Formula	Space group	Case	Theory	Static relative permittivity	experimental value
8H-ZnS	P63mc	+4.5% uniaxial strain along [0001]	DFT-PBE	9.9	unstrained ZnS (F-43m): static permittivity 8.9 (300 K, oscillator fit to infrared reflectivity)